{"compound": "rock-salt InAs", "space_group": "Fm-3m", "system": "+1% biaxial strain in the (001) plane", "method": "HISS", "remark": "without LO-TO splitting", "highest phonon wavenumber at q = 0 (without LO–TO splitting) [cm⁻¹]": 122, "experiment": "unstrained InAs (F-43m): highest zone-centre phonon 214.8 cm⁻¹"}